Calculated properties

compound & symmetry & case & lab value & functional & remark & result \\
\hline
AlB2-type MgB2 & P6/mmm & [11-20] axis strained uniaxially by -3% & - & GGA-PBEsol & - & density of states within about 0.2 eV of the Fermi level 0.227 states/eV per atom; mean Fermi velocity 8.536 10⁵ m/s; uniaxial stress, positive in tension -12.18 GPa \\
Hf6N2O & P-31m & on the lattice of Ti6N2O & - & rMS-RPBEl & - & density of states within about 0.2 eV of the Fermi level 0.626 states/eV per atom \\
FeMn5 & Cmmm & - & - & OFR2 & doubtful & formation energy 0.0 eV/atom \\
Zr3HfO & Pm-3m & - & - & GGA-PBEsol & - & lowest optical phonon at the zone centre (negative if imaginary) 140.2 cm⁻¹; electron-phonon coupling constant λ 0.410; electrons' mean free path at 300 K 5.546 nm \\
Sn2PdAg & P4/mmm & fixed AgInSn2 cell & - & r2SCAN meta-GGA & - & mean distance to the nearest neighbour 3.027 Å; mean distance from the Pd site to its 12 nearest neighbours 3.058 Å \\
MgCaS2 & R-3m & - & - & mBEEF & - & calculated band gap 3.6 eV \\
GaSc2P & Cmcm & - & - & MACE-MPA-0 (machine-learned potential) & - & bulk modulus 84 GPa \\
AuPdSrSi2 & I-4m2 & uniaxial ε_[110] = +2.4%, ε⊥ = 0 & - & r2SCAN meta-GGA & - & mean distance to the nearest neighbour 2.667 Å; shortest distance from Pd to its first shell of neighbours 2.553 Å; longest distance from Pd to its first shell of neighbours 2.553 Å \\
Hf5Sc & P-62m & - & - & r2SCAN meta-GGA & - & density of states within about 0.2 eV of the Fermi level 0.618 states/eV per atom; Drude plasma energy (mean over directions) 3.407 eV; Drude plasma energy (in the basal plane) 3.532 eV; Drude plasma energy (along c) 3.140 eV; resistivity times mean free path, ρλ (mean over directions) 18.45 10⁻¹⁶ Ω m²; resistivity times mean free path, ρλ (in the basal plane) 18.26 10⁻¹⁶ Ω m² \\
La2O2Te & I4/mmm & +2.25% uniaxial strain along [110] & - & r2SCAN meta-GGA & - & calculated smallest direct gap 2.563 eV \\
Sn2YAg & P4/mmm & fixed MgYSn2 cell & - & r²SCAN-L & - & calculated band gap 0.0 eV \\
GaAlFe & Fdd2 & - & - & SOGGA & - & transverse speed of sound in a polycrystal 3.699 km/s; elastic Debye temperature 528.2 K \\
PbCoTi2 & F-43m & - & - & GGA-PBEsol & - & volume 16 Å³/atom \\
Sn2Al3AgCa3 & P-62m & - & - & r2SCAN meta-GGA & - & phonon-limited resistivity at 300 K 33 μΩ cm \\
GaCuNiLa & R3m & [1-100] axis strained uniaxially by +1.5% & - & r²SCAN+rVV10 & - & volume 19 Å³/atom \\
RbTlCuAuI4 & C2 & - & - & r²SCAN+D3(BJ) & - & volume 38 Å³/atom \\
AlInZnTe4 & I-4 & - & - & HSE06 hybrid DFT & - & calculated smallest direct gap 1.925 eV; hole mass (harmonic mean over directions) 0.297 m_e \\
InHf3N & Pmmm & - & - & PET-OMAD-S (machine-learned potential) & without LO-TO splitting & highest zone-center phonon frequency 595 cm-1 \\
Al3InPSb3 & R3m & [11-20] axis strained uniaxially by -1% & - & r2SCAN meta-GGA & - & volume 28 Å³/atom \\
BiPO4 & Cmcm & - & BiPO4 (P21/m): volume = 13.44 Å³/atom (diffraction) & r²SCAN+D4 & - & volume 13 Å³/atom \\
Ga2NAs & P3m1 & - & - & rMS-RPBEl & - & calculated band gap 0.0 eV \\
NiRuBaGe2 & I-4m2 & - & - & HSE06 hybrid DFT & - & volume 21 Å³/atom \\
Be2Hf & P6/mmm & - & density = 8.322 g/cm³ (X-ray density), a = 3.788, c = 3.168 Å (AlB2 type) & r2SCAN meta-GGA & - & density 8.327 g/cm³; mean distance to the nearest neighbour 2.352 Å; lattice constant a 3.775 Å; lattice constant c 3.176 Å; mean distance from the Be site to its 11 nearest neighbours 2.643 Å \\
Zn2Hg3Te5 & I-4m2 & [001] axis strained uniaxially by -1.2% & - & DFT-LDA & doubtful: the gap is so narrow that the bands may be crossed or inverted & calculated band gap 0.0 eV \\
GeAsSe & Pnna & +1.5% uniaxial strain along [010] & - & rVV10 & - & calculated smallest direct gap 1.070 eV \\
ZrTi2N3 & I4/mmm & - & - & PET-OMAD-S (machine-learned potential) & - & elastic constant C44 110.0 GPa; Poisson's ratio (Hill average) 0.255; longitudinal speed of sound in a polycrystal 8.471 km/s; transverse speed of sound in a polycrystal 4.861 km/s; elastic Debye temperature 739.9 K \\
YNaSeTe & R3m & - & - & PET-MAD-S 1.6 (machine-learned potential) & without LO-TO splitting & highest zone-center phonon frequency 206 cm-1 \\
Ca2AlTaO6 & Fm-3m & - & - & SevenNet-0 (machine-learned potential) & - & shear modulus (Hill average) 96.29 GPa; Young's modulus (Hill average) 244.5 GPa; elastic constant C11 306.2 GPa; elastic constant C12 112.2 GPa; elastic constant C44 95.82 GPa; Poisson's ratio (Hill average) 0.270 \\
Bi2Sr4O & I4/mmm & - & - & AM05 & - & highest zone-centre vibration of the computed cell 271.2 cm⁻¹ \\
Ba2N2H & C2/c & -2% biaxial strain in the (001) plane & - & GGA-PBEsol & without LO-TO splitting & highest zone-center phonon frequency 1340 cm-1 \\
Al2NP & Cm & - & - & sX-LDA & - & calculated smallest direct gap 0.577 eV \\
IrPTe & Pmn2_1 & - & - & GGA-PBEsol & without LO-TO splitting & highest zone-center phonon frequency 415 cm-1 \\